| Compound | Space group | System | Method | Remark | Result | measured |
|---|---|---|---|---|---|---|
| calcite-type FeBO3 | R-3c | - | DFT (r2SCAN) | - | ρ 4.26 g/cm³; formation energy with respect to competing phases 1 meV/atom; atomisation energy per atom 5.99 eV per atom | density 4.28 g/cm³ (trigonal, 298 K, X-ray density) |
| Ho3LaS6 | P2_1/m | - | DFT (r2SCAN) | - | shear modulus G 37 GPa; Young's modulus (Y) 96 GPa | - |
| Au2Ni4Si7 | C2/m | - | DFT (r2SCAN) | - | atomic volume 13.8 Å³/atom | - |
| ilmenite-type GeO3Zn | R-3 | - | PBEsol, with HSE06's band energies | - | percentage of hole resistivity due to acoustic phonon scattering (rounded to the nearest 5%) 5 %; hole momentum relaxation time 6 fs; c-axis hole mobility (tetragonal, trigonal or hexagonal crystal) 5 cm² V⁻¹ s⁻¹; full-matrix-element hole mobility along the axis where it is largest 5 cm² V⁻¹ s⁻¹; abs(S) at n_h = 10¹⁸ cm⁻³ (same model) 730 μV/K; hole DOS effective mass from the HSE06 band structure 10.53 m_0 | - |
| HfVO4 | P2/c | - | r²SCAN+U | - | min. optical phonon freq. 115 cm⁻¹ | - |
| Au2HgIn2Sn | P-4m2 | - | DFT (r2SCAN) | - | calculated band-gap energy 0.00 eV | - |
| AsSe2Te | P1 | - | HSEsol | - | formation enthalpy -0.04 eV per atom | - |
| LuGaO3 | P63cm | - | r²SCAN+rVV10 | - | net magnetic moment μ 0.00 μB per atom | - |
| (1 0 1) Cd5Li2O5 surface | C2/m | - | DFT (r2SCAN) | - | γ_surf 0.73 J/m² | - |
| (0001) CrRu3 surface | P6_3/mmc | - | DFT (r2SCAN) | - | γ_surf 2.45 J/m² | - |
| AlGa3P4 | I-42m | - | an optimally tuned hybrid with spin-orbit coupling | - | calculated band-gap energy 2.39 eV | - |
| Ho4H9 | I4/mmm | - | DFT (r2SCAN) | - | minimum over directions of the r2SCAN phonon-limited resistivity ρ at 300 K 32.56 μΩ·cm | - |
| HfO4Si | I4_1/amd | - | DFT (r2SCAN) | - | κ_lat along the a axis at 300 K from the phonon Boltzmann equation in r2SCAN 19.34 W/m·K; lattice contribution to the thermal conductivity along b at 300 K (Boltzmann transport, r2SCAN meta-GGA) 19.34 W/m·K; lattice thermal conductivity κ_L in the c direction at 300 K from the phonon BTE with the r2SCAN functional 22.16 W/m·K; mean free path above which phonons carry half of the heat at 300 K (Boltzmann transport, r²SCAN) 88.9 nm; average LTC at 300 K excluding isotope scattering, from r2SCAN Boltzmann transport calculations 20.42 W/m·K; four-phonon contribution to the total scattering rate of heat-carrying phonons at 300 K (BTE, r2SCAN) 3.3 % | thermal conductivity 13.3 W/(m K) (polycrystal, 97.6% dense, 303 K, laser flash and hot disk), thermal conductivity 11 W/(m K) (polycrystal, 295 K) |
| Li2RuO3 | C2/m | - | DFT (r2SCAN) | the magnetic order is undecided | largest atomic magnetic moment 1.19 μ_B; net magnetization 0.44 T; absolute spin polarisation at the Fermi level 100 %; energy change from FM to the most stable non-FM ordering 1 meV per magnetic atom | - |
| chalcopyrite BCuSe2 | - | - | DFT (r2SCAN) | - | calculated E_g (direct) 1.71 eV | - |
| N5Ti4 | I4/m | compare: mixture | PBEsol against the same mixture relaxed again | - | PBEsol decomposition energy ΔE_decomp (compound minus competing-phase mixture) 68 meV/atom | - |
| Ga3GeSc4 | Imm2 | - | isotropic Eliashberg theory in r²SCAN | - | T_c (isotropic Migdal–Eliashberg) 0.4 K | - |
| Sc2TiPt3 | Immm | (001) surface | DFT (r2SCAN) | - | γ_surf 1.29 J/m² | - |
| Mo2O6Sc | P2_1/c | - | Boltzmann equation in r²SCAN | - | Wigner coherence term as a fraction of the total lattice thermal conductivity at 300 K (r2SCAN, Boltzmann transport) 4.79 %; mean fractional phonon linewidth at T = 300 K from r²SCAN Boltzmann transport calculations 1.59 % | - |
| Au3Pd4 | Immm | - | DFT (r2SCAN) | - | ρ 15.08 g/cm³; formation energy with respect to competing phases 12 meV/atom; atomisation energy per atom 3.89 eV per atom; DOS at E_F 0.93 per eV per atom | - |
| Zn2InPN4 | Pmn21 | - | DFT (r2SCAN) | - | shear modulus G 89 GPa; Young's modulus (Y) 229 GPa | - |
| (1 1 2) CoCuN2Sr2 surface | P4_2/mnm | - | DFT (r2SCAN) | - | ionisation energy 2.94 eV | - |
| O6RbTe2Y | Pnma | - | DFT (r2SCAN) | - | net magnetic moment μ 0.00 μB per atom | - |
| Cu2NiO5Si | C2/m | - | Boltzmann equation in r²SCAN+U | - | relative contribution of phonon coherences to the lattice thermal conductivity at 300 K (BTE, r2SCAN+U) 5.41 %; mean fractional linewidth ⟨Γ/ω⟩ at T = 300 K from the r2SCAN+U phonon Boltzmann equation 2.27 % | - |